According to PBE+D3(BJ), ZrSeTe in No. 187 has a volume of 26.5 Å³/atom.

According to AM05, Fe4Co3Pd in No. 123 has a volume of 11.5 Å³/atom.

According to LDA+U, MnO2 in Fd-3m has a largest spin moment on one atom of 2.798 μB. In experiments on MnO2 (rutile, P42/mnm), the ordered moment is 2.34 μB (for Mn, neutron scattering).

At the r2SCAN level, W2Mo2STe7 in No. 6 (ε = +2% along [100], all other strain components zero) shows a mean electron mass of 0.65 m_e.

According to PBEsol, Zr3TiO8 in P-4m2 (at 10 GPa) has a volume of 10.2 Å³/atom.

At the PBE+D3(BJ) level, VSnS3Se in No. 156 (strained +3.6% in shear between [11-20] and [1-100]) (remark: doubtful: the average over energy may be far from the value at the Fermi level itself, and can even change the other way) shows a density of states within about 0.2 eV of the Fermi level of 0.263 states/eV per atom.

At the rVV10 level, wurtzite indium(III) nitride in No. 186 shows an energy of formation of 0.02 eV/atom. In the lab, it shows a formation enthalpy of -4.2 kcal/mol, or -0.0911 eV/atom (298 K).

At the GW (G₀W₀@PBE) level, CuAu-type In0.5Ga0.5P (biaxially strained by -1% in the (001) plane) shows a calculated smallest direct gap of 1.395 eV. In the lab, unstrained In0.5Ga0.5P (alloy, F-43m) shows a band gap of 1.92 eV (298 K, totally disordered alloy, near 1:1 Ga:In).